formula; space group; case; observed; functional; remark; result
monoclinic Ti5SnTe3; Cm; -; -; PBEsol; -; K_0 75 GPa
Fe12Pd4N3; Pmm2; -; -; r2SCAN; -; volume 11.8 Å3/atom
KSiNH4F14; P1; -; -; r2SCAN; -; computed minimum direct band gap 4.90 eV
orthorhombic CuMnRhO4; Imma; -; -; r²SCAN+rVV10; -; computed electronic band gap 0.22 eV
orthorhombic Ta4Ge; Pnnm; -; -; r2SCAN; -; E_f -0.16 eV per atom
trigonal Ti2Ni3As4; P-3m1; -; -; r²SCAN+rVV10; the magnetic order is undecided; "maximum magnetic moment on an individual atom 0.11 μB; magnetic polarization J 0.01 T; unsigned degree of spin polarisation at E_F 10 %; energy advantage of parallel spin alignment over the best alternative arrangement 0.0 meV per magnetic atom"
cubic Mn2TiSn(311) surface; Fm-3m; -; -; r2SCAN; -; vacuum work function 3.78 eV
tetragonal Co2IrSn; I4/mmm; -; -; r2SCAN; -; "maximum magnetic moment on an individual atom 1.87 μB; magnetic polarization J 0.00 T; unsigned degree of spin polarisation at E_F 0.00 %; energy advantage of parallel spin alignment over the best alternative arrangement -45 meV per magnetic atom"
orthorhombic GeRu2O7; C222_1; -; -; r²SCAN+rVV10; -; "maximum magnetic moment on an individual atom 1.06 μB; magnetic polarization J 0.00 T; unsigned degree of spin polarisation at E_F 0.00 %"
TiMo2Mn2Ru4Zn2Sb; I4/mmm; double counting: fixed, bands: pbesol, kelvin: 600; -; PBEsol+DMFT at 600 K with a fixed double counting; -; DMFT magnetic-ion character of the band-edge states (lesser of the two edge values, 0 if there is no gap or a broad band defines it) 0.00 %
triclinic Ge3MoO6; P-1; -; -; r²SCAN+U+rVV10; -; "volumetric mass density 5.49 g/cc; energy above the lowest-energy combination of other phases 89 meV/atom"
NiRhAl2; P4/mmm; (102) surface, no spin; -; r2SCAN; -; vacuum work function 4.92 eV
cubic Ni2RhIn; F-43m; -; -; r2SCAN; -; "maximum magnetic moment on an individual atom 0.92 μB; magnetic polarization J 0.24 T; unsigned degree of spin polarisation at E_F 70 %; energy advantage of parallel spin alignment over the best alternative arrangement 28 meV per magnetic atom"
Hf3P2S3; P21/m; -; -; a learned potential, on a structure that the potential relaxed and DFT didn't; -; "volume of the MLFF-optimized structure without DFT optimization 20.25 Å3/atom; formation energy from a machine-learning potential on its own relaxed structure without DFT relaxation -1.485 eV per atom; MLP-predicted formation energy with respect to competing phases for a structure relaxed by the MLP only, without DFT 100 meV/atom"
trigonal Ca2SnI3; P3m1; -; -; r²SCAN+rVV10; -; "G 10 GPa; Young's modulus E 25 GPa"
tetragonal Zr2Ir3Pt3(113) surface; P4mm; -; -; r2SCAN; -; specific surface energy 2.49 J/m^2
tetragonal Hf3TaRh; I4mm; -; -; PBEsol; -; computed electronic band gap 0.00 eV
Ti2SiS5; P-1; -; -; r²SCAN+rVV10; -; volume 19.5 Å3/atom
orthorhombic Ba3ScRhBi4; I2_12_12_1; -; -; r2SCAN; -; E_f -0.69 eV per atom
orthorhombic Cu4IrO4; Fmmm; -; -; r2SCAN; -; "maximum magnetic moment on an individual atom 0.57 μB; magnetic polarization J 0.00 T; unsigned degree of spin polarisation at E_F 0.00 %"
orthorhombic Nb7C2; Pmn2_1; -; -; r2SCAN; -; "volumetric mass density 8.06 g/cc; energy above the lowest-energy combination of other phases 29 meV/atom; cohesive energy E_c 7.06 eV per atom; D(E_F) 0.63 per eV per atom"
orthorhombic CsMgAlF6; Imma; -; -; HSE06; -; computed minimum direct band gap 9.50 eV
orthorhombic Nb3N5; Cmcm; -; -; r²SCANh; -; computed electronic band gap 1.72 eV
Pd2O3; P2/m; no spin; -; r2SCAN; -; "volumetric mass density 7.68 g/cc; cohesive energy E_c 3.85 eV per atom; D(E_F) 0.207 per eV per atom"
rutile MgF2(101) surface; -; -; -; r2SCAN; -; specific surface energy 0.90 J/m^2
hexagonal NiO; P6_3/mmc; -; NiO (Fm-3m): volume = 9.11 Å³/atom (diffraction); r²SCAN+U; -; volume 9.2 Å3/atom
orthorhombic BaAu2SnS4; Pban; -; -; r2SCAN; -; "G 13 GPa; Young's modulus E 34 GPa"
cubic Ti3NbFe8Sn4; Pm-3m; -; -; r2SCAN; -; "volumetric mass density 8.26 g/cc; energy above the lowest-energy combination of other phases 60 meV/atom; cohesive energy E_c 4.53 eV per atom; D(E_F) 0.43 per eV per atom"
triclinic AgCu2PO4; P-1; -; -; r²SCAN+rVV10; -; "volumetric mass density 5.86 g/cc; energy above the lowest-energy combination of other phases 45 meV/atom; cohesive energy E_c 4.64 eV per atom; D(E_F) 0.11 per eV per atom"
CaCr6Sn; Cmcm; compare: mixture; -; BEEF-vdW; -; "DFT formation energy E_form (BEEF-vdW) -0.001 eV per atom; σ(ΔE_f) over the BEEF-vdW ensemble 0.096 eV per atom; uncertainty in the energy above the competing-phase mixture 76 meV/atom; ensemble probability of stability against decomposition into its competing phases 2 %"
Zn2V3O8; P43212; -; -; HSE06; -; "computed minimum direct band gap 2.80 eV; volumetric mass density 4.73 g/cc; energy above the lowest-energy combination of other phases 15 meV/atom"
tetragonal Ca2RuO5; I4/mmm; -; -; r2SCAN; -; E_f -1.98 eV per atom